K2ZnTe2 (Ibam): calculated and measured properties

### Band gap
| source | value | notes |
|---|---|---|
| QSGW with the vertex | 3.86 eV | calculated |
| an optimally tuned hybrid with spin-orbit coupling | 3.51 eV | calculated |
| TM | 2.07 eV | calculated |
| r2SCAN meta-GGA | 2.39 eV | calculated |
| BLYP | 2.01 eV | calculated |
| vdW-DF2 | 1.72 eV | calculated |
| HSE06 hybrid DFT | 2.89 eV | calculated |
| DFT (PBEsol) | 2.03 eV | calculated |
| DD-RSH-CAM | 3.66 eV | calculated |
| r2SCAN+rVV10 | 2.33 eV | calculated |
| DFT (PBE) | 2.05 eV | calculated |
| mBJ | 3.07 eV | calculated |
| DD-r2SCANH with spin-orbit coupling | 3.32 eV | calculated |
| HSE06+D3 | 2.87 eV | calculated |
| experiment | 3.0 eV | powder, optical |